Calculated properties

In experiments on VNaO3 (Pnma), the volume is 13.85 Å³/atom (diffraction). DFT (PBE) predicts that VNaO3 (#62) has a volume of 15.3 Å³ per atom. As measured, VF2 (P42/mnm) has a density of 3.96 g/cm³ (293 K). r²SCAN+U+rVV10 gives VF2 (#61) a density of 3.89 g/cm³ and an energy above competing phases of 42 meV/atom. DFT (r2SCAN) gives Os4ThB4 (#86) a volume of 12.8 Å³ per atom. Measurements on Mn3Cu2O8 (C2/m) find a volume of 10.04 Å³/atom (diffraction). DFT (r2SCAN) predicts that Mn3Cu2O8 (#12) has a volume of 11.0 Å³ per atom. r²SCANh gives LiThNSe (P4/nmm) a volume of 18.9 Å³ per atom. r²SCAN+rVV10 predicts that Cs2HfCl6 (Fm-3m) has a centre of the filled Cs p states of -5.67 eV and a height of the Cl p band's lower edge above the Cs p band's upper edge of 2.72 eV. DFT (PBE) gives Gd3GaS6 (Pnnm) a largest atomic moment of 6.90 μB, a magnetisation of 0.38 T and a lead of parallel spins over the best other order of -4 meV per magnetic atom. DFT (PBEsol) gives CuSe6Cl2 (#2) a strongest hopping in the frontier d bands of 0.043 eV, a spread of the frontier d orbitals' levels of 0.00 eV, a width of the frontier d band of 0.53 eV and a dimensions in which the strong hoppings join the ions of 3.